Computed values

Sn5SSeTe3 in I4mm (in the Pb5SSeTe3 lattice) was studied in DFT-PBE, where its ⟨d<sub>NN</sub>⟩ equals 2.910 Å and its ⟨d⟩ from the Sn site to its 6 NNs equals 3.214 Å.

InSb (indium antimonide) in Immm was studied in DFT-PBEsol, where its cell volume per atom equals 26.6 Å3/atom. When InSb (F-43m) is measured, the volume is 34.12 Å³/atom (diffraction).

H<sub>2</sub>GeMoO<sub>6</sub> in R-3 was studied in DFT-r2SCAN, where its calculated minimum vertical band gap equals 2.058 eV.

Within HSE06@PBE, GeSiS<sub>2</sub>Se<sub>2</sub> in C2 (under uniaxial strain of +0.5% in the [001] direction) is found to have a calculated minimum vertical band gap of 2.670 eV.

MgCuNCl in I-4m2 was studied in PET-MAD-S 1.6 (machine-learned potential), where its formation enthalpy equals -0.34 eV atom⁻¹.

LaRu3Si2 in P6/mmm (+4.5% biaxial strain in the (0001) plane) was studied in DFT-PBE, where its density of states N(E) averaged over approximately E<sub>F</sub> ± 0.2 eV equals 0.521 states/eV per atom, its energy relative to the unstrained structure equals 14.91 meV/atom and its average in-plane normal stress (+ tensile, − compressive) equals 1.426 GPa.

Ti<sub>2</sub>CoCu in P4/mmm (-0.5% (100) biaxial strain) was studied in EAM (force field), where its energy relative to the unstrained structure equals 0.077 meV/atom and its average in-plane normal stress (+ tensile, − compressive) equals -0.151 GPa.

4H-gallium selenide (+3% (0001) biaxial strain) was studied in PBE+D3 (remark: doubtful: the gap is so narrow that the bands may be crossed or inverted), where its calculated minimum vertical band gap equals 0.123 eV. Measurements on GaSe (P63mc) find a band gap of 2.3 eV (film, 3 layers, 77 K, scanning tunnelling spectroscopy).

Within DFT-PBE, LiFeAs (lithium iron arsenide) in P4/nmm (fixed MnFeAs cell) is found to have a ⟨d<sub>NN</sub>⟩ of 2.391 Å and a ⟨d⟩ from the Li site to its 9 NNs of 2.672 Å.

Al<sub>3</sub>Ga<sub>2</sub>P<sub>3</sub>As<sub>2</sub> in R3m was studied in LAK, where its cell volume per atom equals 22.0 Å3/atom.

MnS (manganese(II) sulfide) in P6<sub>3</sub>/mmc (P = 2.5 GPa) was studied in DFT-PBEsol, where its magnetic moment per atom equals 0.00 μB/atom.

Within PBEsol+SOC, PbSiGe<sub>2</sub> in R3m (fixed SnSiGe<sub>2</sub> cell) is found to have a density of states N(E) averaged over approximately E<sub>F</sub> ± 0.2 eV of 0.135 states/eV per atom.

Within DFT-r2SCAN, Au<sub>9</sub>Ag<sub>2</sub>CuIn<sub>3</sub> in P3m1 is found to have a calculated bandgap of 0.00 eV.

Within DFT-PBE, ordered Hf<sub>0.5</sub>Ti<sub>0.5</sub>N in P4/mmm is found to have a density of states N(E) averaged over approximately E<sub>F</sub> ± 0.2 eV of 0.408 states/eV per atom and a mean carrier speed at the Fermi energy of 7.403 10⁵ m/s.

Within MACE-MPA-0 (machine-learned potential), Pb<sub>3</sub>ZrHf<sub>2</sub>O<sub>9</sub> in Cmm2 is found to have a formation enthalpy of -2.68 eV atom⁻¹.

SnWO<sub>5</sub> in I4mm (P = 20 GPa) was studied in DFT-PBEsol, where its cell volume per atom equals 14.7 Å3/atom.

SnSiO4 in Pmmm was studied in HSE06@PBE, where its calculated bandgap equals 3.73 eV.

KTlCl2 in P-3m1 (on the lattice of KTlBr2) was studied in DFT-HSE06, where its calculated bandgap equals 4.54 eV.

Within DFT-PBE, ordered Ge<sub>0.5</sub>Si<sub>2.5</sub>N<sub>4</sub> in Pm (remark: doubtful) is found to have a formation enthalpy of -0.91 eV atom⁻¹.

TiSSe in C2/m was studied in PBE+D3(BJ), where its formation enthalpy equals -1.28 eV atom⁻¹.

Within DFT-PBE, RhCo in Pm-3m is found to have a magnetic moment per atom of 1.57 μB/atom.

cubic diamond (carbon) (P = 6 GPa) was studied in DFT-r2SCAN, where its direction-averaged hole mass m<sub>h</sub> (harmonic mean) equals 0.320 m₀. Measurements on C (diamond, Fd-3m) at ambient pressure find a hole mass of 0.75 m_e (Hall effective mass).

Within DFT-r2SCAN, MgCo<sub>2</sub>O<sub>4</sub> (magnesium cobaltite) in Pmmn (-2.4% (100) biaxial strain) is found to have a cell volume per atom of 9.1 Å3/atom.

Within LAK, NbTi3O8 in Pmm2 (+3% biaxial strain in the (100) plane) is found to have a density of states N(E) averaged over approximately E<sub>F</sub> ± 0.4 eV of 0.520 states/eV per atom.

Within SevenNet-l3i5 (machine-learned potential), inverse perovskite Sr<sub>3</sub>SnO is found to have a polycrystalline shear modulus in the Voigt-Reuss-Hill approximation of 19.40 GPa, a modulus of elasticity (Hill average) of 49.29 GPa, a C11 of 61.36 GPa, a C12 of 22.91 GPa and a C44 of 19.52 GPa.

2H-tin disulfide in P-3m1 (-0.5% (0001) biaxial strain) was studied in vdW-DF-cx (remark: without LO-TO splitting), where its highest-frequency Γ mode without LO–TO splitting equals 333 cm-1. As measured, unstrained SnS2 (P-3m1) has a highest zone-centre phonon of 339 cm⁻¹ (single crystal, room-temperature far-infrared reflectivity).

Within CHGNet 0.3.0 (machine-learned potential), chalcopyrite copper aluminum disulfide is found to have a cell volume per atom of 18.7 Å3/atom. When it is measured, the volume is 18.57 Å³/atom (diffraction).

CoSO<sub>4</sub> (cobalt(II) sulfate) in Cmcm (in the ferromagnetic phase) was studied in DFT-HSE06, where its maximum local spin moment equals 2.762 μB. In the lab, CoSO4 (CrVO4 type, Cmcm) shows an ordered moment of 3.3 μB (for Co).

Within MACE-MPA-0 (machine-learned potential), PbRuO3 in Pm-3m (at 2.5 GPa) is found to have a cell volume per atom of 12.7 Å3/atom.

Within HSE06@PBE, ordered Ga<sub>0.75</sub>Al<sub>0.25</sub>As in Cm is found to have a calculated minimum vertical band gap of 1.507 eV. Experimentally, Ga0.75Al0.25As (alloy, F-43m) has a band gap of 1.81 eV (film, 300 K, direct, reflectivity).

An atomically thin sheet of GeSe (germanium selenide) (uniaxially strained in-plane by +2%, normal to a shortest lattice vector) was studied in DFT-PBEsol, where its in-plane lateral strain equals -0.743 %.

Within MACE-MPA-0 (machine-learned potential), Sc<sub>2</sub>HfO<sub>5</sub> in Cmc2<sub>1</sub> (under uniaxial strain of -3.6% in the [100] direction) is found to have an energy relative to the unstrained structure of 9.875 meV/atom and a uniaxial normal stress (compression negative) of -6.253 GPa.